Computed values

| formula | space group | system | experimental value | functional | result |
|---|---|---|---|---|---|
| Co3TeO6 | C2/c, No. 15 | - | - | r²SCAN+U | crystal density 5.88 g cm⁻³; formation energy with respect to competing phases -16 meV atom⁻¹ |
| O'3-NaNiO2 | C2/m, No. 12 | - | volume = 9.98 Å³/atom (diffraction) | DFT-HSE06 | cell volume per atom 9.8 Å^3/atom |
| ScFe6Ga6 | Immm | (011) surface | - | DFT-r2SCAN | surface energy 1.90 J/m2 |
| AgGaSeS | Cc, No. 9 | - | - | DFT-r2SCAN | G 19 GPa; E 51 GPa |
| Sr3B2S6 | C2/c | - | - | DFT-HSE06 | computed minimum vertical gap between the valence and conduction bands 3.34 eV; crystal density 3.06 g cm⁻³; formation energy with respect to competing phases -3 meV atom⁻¹ |
| Na4Sr2SiP4 | Cc | - | - | DFT-r2SCAN | enthalpy of formation -0.82 eV/atom |
| La8Ge5Se | I-4, No. 82 | - | - | DFT-r2SCAN | cell volume per atom 29.1 Å^3/atom |
| CaY2O4 | Pnma, No. 62 | - | - | HSE06 with spin-orbit coupling | computed bandgap energy 5.31 eV |
| Li4Ge3 | Immm | - | - | DFT-r2SCAN | net spin moment 0.00 Bohr magnetons per atom |
| SmFe2H6 | R3m, No. 160 | - | - | DFT-r2SCAN | crystal density 6.44 g cm⁻³ |
| CaGaSn | P6_3/mmc, No. 194 | - | - | DFT-r2SCAN | crystal density 4.95 g cm⁻³; formation energy with respect to competing phases -21 meV atom⁻¹; atomisation energy per atom 3.32 eV/atom; DOS at EF 0.10 per eV per atom |
| LiTaO3 | R-3c | - | - | r²SCAN+U | net spin moment 0.00 Bohr magnetons per atom |
| tetragonal Na3PS4 | P-42_1c, No. 114 | (001)-oriented surface | - | DFT-r2SCAN | surface energy 0.34 J/m2 |
| B2 RuAl | - | - | shear modulus = 106 GPa (polycrystal, experimental column of Table 8), Young's modulus = 267 GPa (B2) | DFT-r2SCAN | G 116.2 GPa; E 297 GPa |
| MgZnTe2 | P-4m2, No. 115 | - | - | DFT-HSE06 | computed minimum vertical gap between the valence and conduction bands 2.55 eV |
| Ba2AlSbS5 | Pnma, No. 62 | (210)-oriented surface | - | r²SCAN+rVV10 | surface energy 0.44 J/m2 |
| Lu6Ni2Ga | Immm | - | - | PBEsol+DMFT at 600 K with a fixed double counting, paramagnetic | DMFT-calculated electronic gap of the paramagnet 0.0 eV; correlation-induced mass enhancement calculated with DMFT 1.03; electronic specific heat coefficient γ per formula unit from dynamical mean-field theory 17.9 mJ/(mol K²); maximum DMFT instantaneous local moment √⟨m_z²⟩ 1.02 Bohr magnetons; largest long-lived local moment along one axis in paramagnetic DMFT 0.03 Bohr magnetons |
| RaMn2Sb2 | I4/mmm, No. 139 | - | - | DFT-r2SCAN | largest site-resolved magnetic moment 4.18 Bohr magnetons; spontaneous magnetization 0.00 T; lowest energy among non-FM spin configurations, referenced to FM -304 meV per magnetic atom |
| Cs2Hg3I8 | Cm | gap: HSE06, wavelength: 589, thickness: 500 | - | r²SCAN with independent particles and HSE06's gap, where absorption reaches 1 per μm | optical absorption edge taken at α = 1 μm⁻¹ 2.75 eV |
| SrCa4(PO4)3F | P63 | - | - | DFT-r2SCAN | enthalpy of formation -3.25 eV/atom |
| Ba2MgH6 | P-3m1 | - | - | derived from diffusion Monte Carlo on cohesion (with LDA's fixed nodes) and from the RPA on formation and cohesion (on r²SCAN's orbitals) | cohesive energy missed by the RPA 0.08 eV/atom |
| NbW4 | C2/m | - | - | r²SCAN+rVV10 | crystal density 17.07 g cm⁻³; formation energy with respect to competing phases 8 meV atom⁻¹; atomisation energy per atom 8.12 eV/atom; DOS at EF 0.36 per eV per atom |
| Sc2Mg | Cmcm, No. 63 | - | - | DFT-r2SCAN | cell volume per atom 24.0 Å^3/atom |
| Sc2IrO6 | P321, No. 150 | - | - | DFT-r2SCAN | cell volume per atom 11.7 Å^3/atom |